Simulation summary

At the mBJ level, Al2GeS [I-42d] (at 6 GPa) shows an orientationally averaged effective hole mass (harmonic average) of 0.610 m₀ and an optical transition energy (median) of 4.561 eV.

According to TM, Y₃InN₂ [P6₃/mmc, hexagonal] (under 12 GPa pressure) has a DOS within ~0.4 eV of E_F of 0.380 states/eV per atom.

According to r2SCAN, RhAs [Pnma, orthorhombic] (under uniaxial strain of +1.6% in the [001] direction) has an average volume per atom of 15.7 Å³ per atom. In the lab, unstrained RhAs (Pnma) shows a volume of 15.09 Å³/atom (diffraction).

At the HSE06+D3 level, Mg₂Al₂Se₃Te₂ [P3̄m1, trigonal] shows a calculated minimum direct energy gap of 3.014 eV.

At the MACE-MPA-0 (machine-learned potential) level, NiCu7 [I4/mmm] shows an elastic tensor component C44 of 84.33 GPa, a Hill-averaged Poisson ratio of 0.334, a polycrystalline longitudinal sound velocity of 4.835 km s⁻¹, a v_t (polycrystal) of 2.412 km s⁻¹ and an elastic-constant Debye temperature T_D of 353.1 K.

According to r2SCAN, TiV₂Ga₃ [Cmmm, orthorhombic] has an average volume per atom of 14.3 Å³ per atom.

According to HSE06, ordered ScAs₀.₅Sb₀.₅ [R3̄m, rhombohedral] (remark: doubtful: it includes the strain energy of another functional's geometry) has a formation energy per atom of -1.35 eV atom⁻¹.

According to PBEsol, Pt₈SbP₂ [C2/m, monoclinic] has a DOS within ~0.4 eV of E_F of 0.420 states/eV per atom.

According to rVV10, C₄F₆ [R3̄m, rhombohedral] (under 3 GPa pressure) has a calculated minimum direct energy gap of 5.688 eV.

At the PBEsol level, Ba2MnZn2As2O2 [I4/mmm] (spins alternating (101) planes) shows an average volume per atom of 18.5 Å³ per atom.

At the r2SCAN level, Al3In2As2Sb3 [Cm] shows an orientationally averaged effective hole mass (harmonic average) of 0.158 m₀.

According to TM, HfZr5C6 [P6/mmm] has a DOS within ~0.4 eV of E_F of 0.398 states/eV per atom.

At the HSE06 level, ordered Cd₀.₈Hg₀.₂Se₀.₄Te₀.₆ [R3m, rhombohedral] (under 1 GPa pressure) shows a calculated band-gap energy of 0.78 eV.

According to HSE06, ordered Cd₀.₅Hg₀.₂₅Mg₀.₂₅Te [Cm, monoclinic] has an average volume per atom of 34.9 Å³ per atom.

According to r2SCAN, Ti2Co3Ir [R-3m] has an average volume per atom of 12.8 Å³ per atom.

At the MACE-MPA-0 (machine-learned potential) level, BaCo₂Si [P6₃/mmc, hexagonal] shows a G_H of 35.89 GPa, a Hill-averaged Young's modulus of 94.44 GPa, an elastic tensor component C11 of 189.3 GPa, an elastic tensor component C12 of 86.81 GPa, an elastic tensor component C13 of 26.82 GPa and an elastic tensor component C33 of 137.9 GPa.

At the r2SCAN level, Al₆PSb₅ [Pmmm, orthorhombic] (under 6 GPa pressure) shows a DOS within ~0.4 eV of E_F of 0.421 states/eV per atom.

At the LDA level, CrIrGa [P3m1] (remark: doubtful: it includes the strain energy of another functional's geometry) shows a formation energy per atom of -0.06 eV atom⁻¹.

According to r2SCAN+rVV10, Ni₃Sn₄ [C2/m, monoclinic] (under uniaxial strain of -1.2% in the [100] direction) (remark: doubtful: the average over energy may be far from the value at the Fermi level itself, and can even change the other way) has a DOS within ~0.2 eV of E_F of 0.387 states/eV per atom.

According to PET-OMat-S (machine-learned potential), WMn₂GaB₄ [Pmmm, orthorhombic] (remark: without LO-TO splitting) has a highest-frequency Γ mode without LO–TO splitting of 871 cm⁻¹.

According to GAM, C6H4INO [P21] (remark: doubtful) has a mean electronic dielectric constant ε_∞ of 4.482 and a mean long-wavelength refractive index of 2.117.

According to PBEsol, CaPb3Ge2O8 [C2] (-0.5% uniaxial strain along [010]) has a conduction-band effective mass of 1.26 m₀.

At the revM11 level, SrAl2O4 [P21] (-1.5% biaxial strain in the (010) plane) shows a calculated band-gap energy of 11.54 eV. Experiment gives unstrained SrAl2O4 (P21) a band gap of 6.5 eV.

At the PBEsol level, GdScSi [I4/mmm, tetragonal] ((001) biaxial strain, ε = +3%) shows an average volume per atom of 23.4 Å³ per atom.

At the LDA level, hexagonal Mn3Sn [P63/mmc] shows a net magnetic moment μ of 2.33 Bohr magnetons per atom.

At the r2SCAN level, In5NAs3Sb [R3m] shows a DOS within ~0.2 eV of E_F of 0.088 states/eV per atom.

According to PBEsol, ordered Hf₂Zr₀.₅Ti₀.₅N₂O₃ [Cm, monoclinic] (under 2 GPa pressure) has an optical transition energy (median) of 6.555 eV.

At the LAK level, SrGeS2 [P4/mmm] shows an orientationally averaged effective hole mass (harmonic average) of 0.146 m₀.

At the LDA level, RuF₂I₂ [Cmmm, orthorhombic] shows a maximum atom-resolved spin moment of 1.151 μ_B.

At the HSE06 level, Ag₉Cu [P4/m, tetragonal] ((100) biaxial strain, ε = +3%) shows a calculated band-gap energy of 0.00 eV.

At the PBEsol level, ordered CeSeBr₀.₅Cl₀.₅ [P4̄m2, tetragonal] (under uniaxial strain of -1% in the [001] direction) shows a ⟨ε_⊥⟩ of 0.254 %.

At the PBEsol level, TaMoCo₄Al₂ [P4/mmm, tetragonal] ((001) biaxial strain, ε = -0.75%) shows a strain perpendicular to the (001) plane of 1.061 %.